Calculated properties

- cubic perovskite cesium cadmium chloride: B3PW91 V/N 29.9 Å³/atom; vs measured: volume = 28.12 Å³/atom (diffraction)
- LuWO4 (P2/c), external pressure of 5 GPa: PBEsol theoretical band gap 0.00 eV
- Pt2Cu2InSn (I4mm): r2SCAN theoretical band gap 0.00 eV
- wurtzite MgSe (P63mc), -1.5% biaxial strain in the (10-10) plane: PBEsol V/N 25.8 Å³/atom